HSE06 run on Mo2GaC [R3m] finished: formation energy = -0.15 eV per atom
HSE06 run on orthorhombic Ga1 Hf1 Ni4 [#65] (remark: without LO-TO splitting) finished: highest zone-center phonon frequency = 374 cm⁻¹
optB88-vdW run on trigonal lanthanum oxyselenide [#164], under 2 GPa finished: volume = 20.4 Å³ per atom [experimental value: La2O2Se (P-3m1) at ambient pressure: volume = 20.44 Å³/atom (diffraction)]
HSE06 run on CaLa2Li3 [P4/mmm] finished: density of states within about 0.2 eV of the Fermi level = 0.963 states/eV per atom
r2SCAN run on trigonal Be1 Hg3 Mg2 Te6 [#156], lattice parameters set to Mg2BeCd3Te6 values finished: theoretical band gap = 0.37 eV
r²SCAN+rVV10 run on orthorhombic Hf1 Pd2 Ti1 W2 [#44] finished: formation energy = -0.04 eV per atom
HSE06 run on ScCuSi [P63/mmc] finished: lowest optical phonon at the zone centre (negative if imaginary) = -158.7 cm⁻¹
LDA run on tetragonal Cs1 Na2 Rb1 Se2 [#99] finished: bulk modulus = 26 GPa
MACE-MPA-0 (machine-learned potential) run on orthorhombic Al1 Ga3 Sb4 [#38] finished: volume = 29.8 Å³ per atom
PBEsol run on rhombohedral Ba1 Ga1 Pd1 Zn1 [#160] finished: density of states within about 0.2 eV of the Fermi level = 0.541 states/eV per atom, mean Fermi velocity = 5.348 10⁵ m/s, shear modulus (Hill average) = 20.27 GPa, Young's modulus (Hill average) = 54.17 GPa, elastic constant C11 = 116.8 GPa, elastic constant C12 = 58.44 GPa
HSE06 run on cubic Ba2 La1 O6 V1 [#225] finished: volume = 15.1 Å³ per atom
PBEsol run on SrSeF6 [C2/m] finished: mean distance to the nearest neighbour = 1.999 Å, lattice constant b = 6.129 Å, β of the conventional cell = 125.1 °, mean distance from the Se site to its 6 nearest neighbours = 1.941 Å
PBEsol run on CsRbAuI [F-43m] finished: bulk modulus = 14 GPa
LAK run on monoclinic In2 S1 Se2 [#8] (remark: doubtful: it includes the strain energy of another functional's geometry) finished: formation energy = -0.77 eV per atom
r²SCAN+D3(BJ) run on face-centered cubic iridium, biaxially strained by -1.6% in the (111) plane finished: volume = 13.7 Å³ per atom [experimental value: unstrained Ir (Fm-3m): volume = 14.15 Å³/atom (diffraction)]
PET-OMAD-S (machine-learned potential) run on monoclinic Al1 La2 Zn3 [#8] finished: volume = 20.7 Å³ per atom
PBEsol run on AgNi2Sn [P4/mmm] finished: formation energy = -0.05 eV per atom
HSE06 run on Ca5OSe4 [I-4m2] finished: lowest optical phonon at the zone centre (negative if imaginary) = 30.52 cm⁻¹
PBEsol run on SrIrGe2 [R-3m] finished: lowest optical phonon at the zone centre (negative if imaginary) = 66.66 cm⁻¹
HSE06 run on orthorhombic Au1 Cs2 F1 [#63] finished: theoretical band gap = 0.66 eV
SevenNet-l3i5 (machine-learned potential) run on rhombohedral Mg3 Nb1 O8 Sb1 [#160] finished: bulk modulus = 105 GPa
PBEsol+U run on monoclinic As1 I3 Zn3 [#6] finished: mean electron effective mass = 0.14 electron masses
HSE06 run on tetragonal Al3 Cu1 Ni1 Pt1 [#99] (remark: without LO-TO splitting) finished: highest zone-center phonon frequency = 373 cm⁻¹
HSE06 run on cubic perovskite calcium titanium oxide finished: lowest optical phonon at the zone centre (negative if imaginary) = -126.1 cm⁻¹
SCAN run on MgBeZnSe3 [P3m1] finished: volume = 21.9 Å³ per atom
r2SCAN run on Cd2SnSiP4 [I-4], +1.2% biaxial strain in the (110) plane finished: energy relative to the unstrained cell = 2.870 meV/atom, mean in-plane stress, positive in tension = 1.626 GPa
MS2 run on tetragonal Ge3 Si2 [#141] (remark: doubtful: it includes the strain energy of another functional's geometry) finished: formation energy = 0.02 eV per atom
SevenNet-l3i5 (machine-learned potential) run on Y6CoO12 [R-3], on the lattice of Sc6CoO12 (remark: without LO-TO splitting) finished: highest zone-center phonon frequency = 673 cm⁻¹
PBEsol run on tetragonal Mo1 Pd1 Zr2 [#123] finished: formation energy = -0.42 eV per atom
PBEsol run on tetragonal Cs2 F4 Nb1 [#139] finished: density of states within about 0.4 eV of the Fermi level = 0.729 states/eV per atom, shear modulus (Hill average) = 9.30 GPa, Young's modulus (Hill average) = 26.05 GPa, elastic constant C11 = 99.63 GPa, elastic constant C12 = 32.41 GPa, elastic constant C13 = 21.14 GPa
r2SCAN run on tetragonal bismuth oxyselenide [#139], under 10 GPa finished: volume = 17.0 Å³ per atom [experimental value: Bi2O2Se (I4/mmm) at ambient pressure: volume = 18.49 Å³/atom (diffraction)]
LDA run on monoclinic Ge3 S4 Sn1 [#6], +2.4% biaxial strain in (001), no Poisson relaxation finished: theoretical band gap = 1.06 eV [experimental value: Ge0.75Sn0.25S (Pnma): band gap = 1.4 eV (nanostructure, diffuse reflectance)]